Computed values

GaIn3Sb4 (space group R3m, no. 160) / PET-OMat-S (machine-learned potential) / B_0: 38 GPa
CuC5As3H4S (space group P21, no. 4), under 4 GPa pressure / PBE+D3(BJ) / volume: 11.8 Å3/atom
AlB2-type zirconium diboride (space group P6/mmm, no. 191), under uniaxial strain of +3.6% in the [11-20] direction / DFT (PBE) / DOS within ~0.2 eV of E_F: 0.110 states/eV per atom / total energy per atom referenced to zero strain: 20.01 meV per atom / uniaxial stress σ (positive in tension): 17.06 GPa
cubic perovskite LaScO3 (space group Pm-3m, no. 221) / DFT (PBEsol) / volume: 13.1 Å3/atom; vs measured: LaScO3 (Pnma): volume = 13.31 Å³/atom (diffraction)
SnSi3Ge4 (space group P-4m2, no. 115) / MACE-MPA-0 (machine-learned potential) / enthalpy of formation: 0.06 eV per atom
PbLa2GeO6 (space group P4/mmm, no. 123) / DFT (PBEsol) / D_calc: 7.640 g/cc / mean nearest-neighbour distance: 2.155 Å / lattice parameter a: 4.176 Å / unit cell dimension c: 8.148 Å / Pb-site bond length averaged over the 6 nearest neighbours: 2.138 Å
hcp silver, (0001) in-plane biaxial strain of +3% / r2SCAN meta-GGA / calculated energy band gap: 0.00 eV; vs measured: unstrained Ag (Fm-3m): band gap = 0 eV (a metal, no gap)
cadmium sulfide (CdS) (space group P63/mmc, no. 194), (11-20) in-plane biaxial strain of +2% / DFT (PBE) / strain component in the direction normal to (11-20): -2.060 %